At the EAM (force field) level, CoFe7 [I4/mmm, tetragonal] (remark: without LO-TO splitting) shows a highest-frequency Γ mode without LO–TO splitting of 301 cm⁻¹.
At the PET-OMat-S+D3(BJ) (machine-learned potential) level, carbonyl sulfide [R3m, rhombohedral] (at 1 GPa) (remark: without LO-TO splitting) shows a highest-frequency Γ mode without LO–TO splitting of 2029 cm⁻¹. In the lab, COS (R3m) shows a highest zone-centre phonon of 2004 cm⁻¹ (film, 65 K, infrared transmission at normal incidence).
At the PET-OMat-S (machine-learned potential) level, Al6Ni4CoIr [I4mm, tetragonal] (remark: without LO-TO splitting) shows a highest-frequency Γ mode without LO–TO splitting of 363 cm⁻¹.
According to MACE-MPA-0 (machine-learned potential), GaCo4Fe3 [P4/mmm, tetragonal] (remark: without LO-TO splitting) has a highest-frequency Γ mode without LO–TO splitting of 275 cm⁻¹.
According to HSE06 hybrid DFT, NbZrC2 [P-3m1, trigonal] (remark: without LO-TO splitting) has a highest-frequency Γ mode without LO–TO splitting of 710 cm⁻¹.
At the SevenNet-0 (machine-learned potential) level, Mn3Hg3Se2Te4 [P3m1, trigonal] (remark: without LO-TO splitting) shows a highest-frequency Γ mode without LO–TO splitting of 199 cm⁻¹.
According to GGA-PBEsol, VSi4 [Im-3m, cubic] (remark: without LO-TO splitting) has a highest-frequency Γ mode without LO–TO splitting of 555 cm⁻¹.
At the MACE-MPA-0 (machine-learned potential) level, HfIn3Sc3Se8 [R-3m, rhombohedral] (remark: without LO-TO splitting) shows a highest-frequency Γ mode without LO–TO splitting of 253 cm⁻¹.
According to PET-OMat-S (machine-learned potential), PdCo6Rh [P-6m2, hexagonal] (remark: without LO-TO splitting) has a highest-frequency Γ mode without LO–TO splitting of 257 cm⁻¹.
At the GGA-PBEsol level, SnBa2Te3 [P-3m1, trigonal] (remark: without LO-TO splitting) shows a highest-frequency Γ mode without LO–TO splitting of 126 cm⁻¹.
At the SevenNet-l3i5 (machine-learned potential) level, CuEuSH [P4/nmm, tetragonal] (remark: without LO-TO splitting) shows a highest-frequency Γ mode without LO–TO splitting of 957 cm⁻¹.
According to SevenNet-l3i5 (machine-learned potential), PtRh3Al [Imm2] (remark: doubtful: it relaxed to a cell whose proportions differ from the given one's by over 8%; without LO-TO splitting) has a highest-frequency Γ mode without LO–TO splitting of 273 cm⁻¹.
According to MACE-MPA-0 (machine-learned potential), TiLi2Na2S2O2 [C2/m, monoclinic] (remark: without LO-TO splitting) has a highest-frequency Γ mode without LO–TO splitting of 537 cm⁻¹.
According to PET-OMAD-S (machine-learned potential), GaIn5As4Sb2 [P3m1, trigonal] (remark: without LO-TO splitting) has a highest-frequency Γ mode without LO–TO splitting of 239 cm⁻¹.
According to PET-MAD-S 1.6+D3(BJ) (machine-learned potential), C18Cl12 [C2/c] (remark: without LO-TO splitting) has a highest-frequency Γ mode without LO–TO splitting of 1517 cm⁻¹.
According to r²SCAN+D3(BJ), C4H3BrN2 [P21/c, monoclinic] (at 1 GPa) (remark: without LO-TO splitting) has a highest-frequency Γ mode without LO–TO splitting of 3180 cm⁻¹.
According to SevenNet-0 (machine-learned potential), In2AgCu2Pd3 [R3m, rhombohedral] (remark: without LO-TO splitting) has a highest-frequency Γ mode without LO–TO splitting of 160 cm⁻¹.
According to BEEF-vdW, AlLiNiSc [F-43m, cubic] (remark: without LO-TO splitting) has a highest-frequency Γ mode without LO–TO splitting of 473 cm⁻¹.
At the SevenNet-l3i5 (machine-learned potential) level, Ag3Ir3Ru2 [Pmm2, orthorhombic] (remark: without LO-TO splitting) shows a highest-frequency Γ mode without LO–TO splitting of 200 cm⁻¹.
According to EAM (force field), Ti3Pd13 [P-6m2] (remark: without LO-TO splitting) has a highest-frequency Γ mode without LO–TO splitting of 259 cm⁻¹.
At the PET-OMat-S (machine-learned potential) level, Cd3SnSe2Te2 [P4mm] (remark: doubtful: it relaxed to a cell whose proportions differ from the given one's by over 8%; without LO-TO splitting) shows a highest-frequency Γ mode without LO–TO splitting of 165 cm⁻¹.
At the SevenNet-l3i5 (machine-learned potential) level, Zr8Mo [I4/mmm] (remark: doubtful: it relaxed to a cell whose proportions differ from the given one's by over 8%; without LO-TO splitting) shows a highest-frequency Γ mode without LO–TO splitting of 181 cm⁻¹.
At the MACE-MPA-0 (machine-learned potential) level, GaBN2 [P-4m2] (remark: without LO-TO splitting) shows a highest-frequency Γ mode without LO–TO splitting of 873 cm⁻¹.
According to MACE-MPA-0 (machine-learned potential), Zn4CoY [F-43m, cubic] (remark: without LO-TO splitting) has a highest-frequency Γ mode without LO–TO splitting of 287 cm⁻¹.